Task: estimate the PET-MAD-S 1.6 (machine-learned potential) result for LiAgIn2Se4 (I-4) (+1% isotropic strain within the (100) plane).
Answer: energy relative to the unstrained cell 0.625 meV/atom and mean in-plane stress, positive in tension 0.373 GPa

Q: What does DFT-HSE06 give for Ga7NP3As3 (R3m) (at 1.5 GPa)?
A: The calculated band gap is 0.00 eV.

Task: estimate the rSCAN result for CaTlO6I (P312).
Answer: calculated smallest direct gap 2.316 eV

Task: estimate the EAM (force field) result for Fe2Co7Ni3 (Cm).
Answer: bulk modulus 169 GPa

Q: What does DFT-PBEsol give for TiBi (P2_13)?
A: The density of states within about 0.2 eV of the Fermi level is 0.615 states/eV per atom, the shear modulus (Hill average) is 46.06 GPa, the Young's modulus (Hill average) is 119.5 GPa, the elastic constant C11 is 181.1 GPa, the elastic constant C12 is 57.07 GPa and the elastic constant C44 is 37.69 GPa.

Task: estimate the rev-vdW-DF2 result for TiSnPtS6 (P3m1) (-1.6% isotropic strain within the (0001) plane) (remark: doubtful: the gap is so narrow that the bands may be inverted).
Answer: hole mass (harmonic mean over directions) 1.096 m_e

Q: What does SevenNet-l3i5 (machine-learned potential) give for Mg2Co2Pb (P4/mbm) (remark: doubtful: it relaxed to a cell whose proportions differ from the given one's by over 8%)?
A: The volume is 17.0 Å³ per atom.

Q: What does DFT-r2SCAN give for K4CuAgSbBi (Cm)?
A: The volume is 34.1 Å³ per atom.

Task: estimate the WC result for CoNi2Si6 (I4/mmm).
Answer: density of states within about 0.2 eV of the Fermi level 0.152 states/eV per atom

Task: estimate the DFT-PBEsol result for manganese distannide (I4/mcm) (parallel spin alignment).
Answer: magnetic moment 0.66 μB per atom

Q: What does DFT-r2SCAN give for InCr4NiSe8 (F-43m) (uniaxial strain ε = +0.75% along [001])?
A: The spin polarisation near the Fermi level is -62.76 %, the largest spin moment on one atom is 3.071 μB and the uniaxial stress, positive in tension is -0.054 GPa.

Task: estimate the DFT-PBEsol result for NbCd3 (Pm-3m).
Answer: formation energy 0.11 eV per atom

Task: estimate the PBEsol+D3(BJ) result for C4H5Cl3O3 (P-1) (at 6 GPa).
Answer: calculated band gap 4.25 eV

Task: estimate the optPBE-vdW result for MgSn3PbSe5 (Cm) (uniaxial strain ε = +0.5% along [001]).
Answer: volume 27.7 Å³ per atom

Q: What does DFT-r2SCAN give for Pb5SO8 (P2_1/c) (-2% isotropic strain within the (001) plane)?
A: The volume is 17.6 Å³ per atom.
Measurements on unstrained Pb5SO8 (P21/c) find a volume of 17.52 Å³/atom (diffraction).

Q: What does TASK give for V2OH2F2 (C2/c)?
A: The largest spin moment on one atom is 2.106 μB.

Q: What does SevenNet-l3i5 (machine-learned potential) give for Ni3PdPt4Ga4 (Cm)?
A: The shear modulus (Hill average) is 31.50 GPa, the Young's modulus (Hill average) is 88.57 GPa, the Poisson's ratio (Hill average) is 0.406, the longitudinal speed of sound in a polycrystal is 3.906 km/s, the transverse speed of sound in a polycrystal is 1.554 km/s and the elastic Debye temperature is 216.3 K.

Task: estimate the BEEF-vdW result for W2CrTe4Se2 (P3m1) (spins alternating (0001) planes).
Answer: magnetic moment 0.00 μB per atom

Task: estimate the DFT-HSE06 result for CaSc2Te4 (I422).
Answer: volume 34.4 Å³ per atom

Q: What does DFT-HSE06 give for TiCrAs (P-62m)?
A: The calculated band gap is 0.00 eV.

Q: What does DFT (LDA) give for NaLiHfF6 (P312)?
A: The formation energy is -3.86 eV per atom.

Q: What does PET-OMAD-S+D3(BJ) (machine-learned potential) give for Cd6S2SeTe3 (Cm)?
A: The shear modulus (Hill average) is 13.86 GPa, the Young's modulus (Hill average) is 38.18 GPa, the Poisson's ratio (Hill average) is 0.378, the longitudinal speed of sound in a polycrystal is 3.492 km/s, the transverse speed of sound in a polycrystal is 1.549 km/s and the elastic Debye temperature is 169.9 K.

Task: estimate the HSE06+D3 result for GaSF (Amm2) (remark: doubtful: two programs disagree under rev-vdW-DF2).
Answer: lattice constant c 5.782 Å

Task: estimate the DFT-r2SCAN result for ordered Sr0.5Ca0.5Ti2O5 (P1).
Answer: calculated band gap 3.29 eV

Task: estimate the DFT (LDA) result for CoPt3 (P4/nmm) (same cell size and shape as CoMn3) (remark: doubtful).
Answer: largest spin moment on one atom 0.657 μB
As measured, unstrained CoPt3 (Pm-3m) has an ordered moment of 1.64 μB (for Co, polarized neutron diffraction).

Task: estimate the DFT-r2SCAN result for SbGaO2S (P4mm).
Answer: formation energy -1.29 eV per atom

Task: estimate the DFT-PBEsol result for MnFePd2 (I4/mmm) (same cell size and shape as TiFePd2).
Answer: longitudinal speed of sound in a polycrystal 4.966 km/s, transverse speed of sound in a polycrystal 2.509 km/s and elastic Debye temperature 348.6 K

Q: What does SevenNet-l3i5 (machine-learned potential) give for BaY2S2 (I4/mmm) (remark: doubtful: it relaxed to a cell whose proportions differ from the given one's by over 8%)?
A: The volume is 27.7 Å³ per atom.

Task: estimate the WC result for B5N4As (Imm2) (remark: doubtful: it includes the strain energy of another functional's geometry).
Answer: formation energy -0.84 eV per atom

Task: estimate the AM05 result for HfN (P-62m).
Answer: volume 12.5 Å³ per atom
Experiment gives HfN (Fm-3m) a volume of 11.53 Å³/atom (diffraction).

Q: What does DFT-PBEsol give for Ir3NiCu2 (P4mm)?
A: The density of states within about 0.2 eV of the Fermi level is 0.964 states/eV per atom.

Task: estimate the B1WC result for titanium orthosilicate (Cmmm).
Answer: calculated band gap 2.58 eV